DFT results

According to rVV10, gallium nitride (GaN) (space group P6_3/mmc) (at a pressure of 6 GPa) has a ΔV/V of -13.23 %.
At the PBEsol level, w-boron nitride (space group P6_3mc) (biaxially strained by +1.6% in the (11-20) plane, cell otherwise fixed) shows a reciprocal of the direction-averaged inverse hole effective mass of 0.685 mₑ, an E(ε) − E(0) of 9.304 meV atom⁻¹ and a ⟨σ∥⟩ (tension positive) of 15.85 GPa.
At the r2SCAN level, Mo4S3Se3Te2 (space group P3m1) (remark: doubtful) shows an average electron effective mass of 0.71 mₑ.
At the LDA level, Ga4SbN3 (space group P-43m) shows a calculated electronic band gap of 0.00 eV.
At the PBE level, NiAs2 (space group Pa-3) (on the lattice of PtAs2) shows a νH of 0.209, an aggregate compressional wave velocity VP of 4.206 km/s, an isotropic aggregate VS of 2.550 km/s and an elastic Debye temperature θD of 317.1 K.
At the r2SCAN level, LiCa3MgB3N6 (space group R-3m) (+1.2% biaxial strain in the (0001) plane) shows a calculated smallest direct gap of 3.148 eV.
At the PET-MAD-S 1.6 (machine-learned potential) level, Ti2Pb2P3Cl3 (space group P-6m2) shows a mean atomic volume of 21.0 Å^3/atom.
According to LDA, GaP (space group R-3m) (at 12 GPa) has a cell length a of 3.654 Å, a lattice constant c of 18.28 Å, a crystallographic density Dx of 4.747 g/cm3, an average nearest-neighbor distance ⟨dNN⟩ of 2.199 Å, a shortest Ga nearest-neighbour distance of 2.262 Å and a longest Ga–neighbour distance in the first coordination sphere of 2.323 Å. Measurements on GaP (F-43m) at ambient pressure find a density of 4.14 g/cm³.
At the PBE level, Hg8Te3Se2S3 (space group P4mm) shows an electronic density of states near the Fermi level (within about 0.4 eV) of 0.432 states/eV per atom.
According to PBEsol, IGZO (InGaZnO4) (space group R3m) (ε_[11-20] = +2%, uniaxial) has a mean lateral strain ε_lat of -0.707 %.
According to r2SCAN, AlScN2 (space group R-3m) (R-3m ordered phase, 38% dissimilar pairs) has a crystallographic density Dx of 4.213 g/cm3, an average nearest-neighbor distance ⟨dNN⟩ of 2.121 Å, a cell length a of 3.036 Å and a lattice constant c of 59.23 Å.
At the PBEsol level, Sc2In2AlN5 (space group R3m) shows a cell length a of 3.163 Å, a lattice constant c of 38.67 Å, a crystallographic density Dx of 6.192 g/cm3, an average nearest-neighbor distance ⟨dNN⟩ of 2.214 Å, a shortest In nearest-neighbour distance of 2.282 Å and a longest In–neighbour distance in the first coordination sphere of 2.320 Å.
At the GW (G0W0 from PBEsol) level, scandium tantalate (ScTaO4) (space group Cmmm) (lattice parameters set to AlTaO4 values) shows a calculated electronic band gap of 4.30 eV.
At the PET-OMat-S (machine-learned potential) level, cubic LaAlO3 (space group Pm-3m) (-2% uniaxial strain along [001]) shows a mean atomic volume of 11.0 Å^3/atom. In the lab, unstrained LaAlO3 (Pm-3m) shows a volume of 11.11 Å³/atom (diffraction).
At the PBE+D4 level, zinc-blende GaSb (space group F-43m) (-4.5% biaxial strain in the (111) plane) (remark: doubtful: so small a gap may close between the k-points) shows a calculated electronic band gap of 0.05 eV. Experiment gives unstrained GaSb (cubic, F-43m) a band gap of 0.7 eV (300 K).
At the PBE+U level, CoSeO4F (space group C2/c) shows a formation energy per atom of -1.30 eV/atom.